DFT results

Q: What does hybrid DFT (HSE06) give for monoclinic YLi2AsO4 (P2/m) (remark: doubtful: it includes the strain energy of another functional's geometry)?
A: The ΔEf is -2.06 eV atom⁻¹.

Task: estimate the r²SCAN+rVV10 result for AgInSn (R3m) (remark: doubtful: it includes the strain energy of another functional's geometry).
Answer: ΔEf 0.11 eV atom⁻¹

Task: estimate the DFT (LDA) result for monoclinic SnBi4Se4 (C2/m) (remark: doubtful: it includes the strain energy of another functional's geometry).
Answer: ΔEf -0.23 eV atom⁻¹

Q: What does MACE-MPA-0 (machine-learned potential) give for monoclinic Ni3Au7 (C2/m)?
A: The ΔEf is 0.10 eV atom⁻¹.

Task: estimate the DFT (r2SCAN) result for BaYCo2O5 (P4/mmm) (spins ferromagnetic).
Answer: ΔEf -2.36 eV atom⁻¹
When BaYCo2O5 (P4/mmm) is measured, the formation enthalpy is -2.354 eV per atom (with 5.018 oxygen atoms per formula unit, at 298 K, by solution calorimetry).

Task: estimate the DFT-PBEsol result for MnPt4Fe5 (P4/m) (remark: doubtful).
Answer: ΔEf -0.12 eV atom⁻¹

Q: What does rev-vdW-DF2 give for rhombohedral InBi3S6 (R3m)?
A: The ΔEf is -0.51 eV atom⁻¹.

Task: estimate the MS-B86bl result for tetragonal Al3Co3NbTa (P4mm).
Answer: ΔEf -0.21 eV atom⁻¹

Q: What does vdW-DF2 give for monoclinic CuAg6 (C2/m) (remark: doubtful: it includes the strain energy of another functional's geometry)?
A: The ΔEf is 0.14 eV atom⁻¹.

Q: What does mBEEF give for trigonal Sn4AgAuPd2 (P-3m1)?
A: The ΔEf is -0.40 eV atom⁻¹.

Task: estimate the WC result for tetragonal Ag5Ti (P4/mmm) (remark: doubtful: it includes the strain energy of another functional's geometry).
Answer: ΔEf 0.02 eV atom⁻¹

Task: estimate the r²SCAN+rVV10 result for orthorhombic B3AlP3As (Pmm2).
Answer: ΔEf -0.29 eV atom⁻¹

Task: estimate the hybrid DFT (HSE06) result for RbK3I4 (Cmmm).
Answer: ΔEf -1.69 eV atom⁻¹

Q: What does PET-OMat-S (machine-learned potential) give for tetragonal Al2NiRu (P4/mmm)?
A: The ΔEf is -0.72 eV atom⁻¹.

Task: estimate the hybrid DFT (HSE06) result for monoclinic Al6NP3As2 (Pm) (remark: doubtful: it includes the strain energy of another functional's geometry).
Answer: ΔEf -0.67 eV atom⁻¹

Q: What does hybrid DFT (HSE06) give for trigonal Sn3S4Te2 (P-3m1) (remark: doubtful: it includes the strain energy of another functional's geometry)?
A: The ΔEf is -0.22 eV atom⁻¹.

Task: estimate the vdW-DF2 result for rhombohedral Ni2Cr2C (R-3m).
Answer: ΔEf 0.06 eV atom⁻¹

Task: estimate the DFT-PBEsol result for orthorhombic Hg4Cd4Se7Te (Pmm2).
Answer: ΔEf -0.36 eV atom⁻¹

Q: What does MS-PBEl give for Ti6RhPd (Pm-3)?
A: The ΔEf is -0.42 eV atom⁻¹.

Q: What does LAK give for Pb4N2HBr (R-3m) (remark: doubtful: it includes the strain energy of another functional's geometry)?
A: The ΔEf is 0.19 eV atom⁻¹.

Q: What does AM05 give for monoclinic Mo4Zr4SiGe3 (Pm) (remark: doubtful: it includes the strain energy of another functional's geometry)?
A: The ΔEf is -0.68 eV atom⁻¹.

Task: estimate the hybrid DFT (HSE06) result for triclinic GaCd8Si (P1).
Answer: ΔEf 0.14 eV atom⁻¹

Q: What does AM05 give for cubic HgV (Pm-3m) (remark: not the ground state; doubtful)?
A: The ΔEf is 0.46 eV atom⁻¹.

Task: estimate the MACE-MPA-0 (machine-learned potential) result for FeCoIn (I4mm).
Answer: ΔEf 0.13 eV atom⁻¹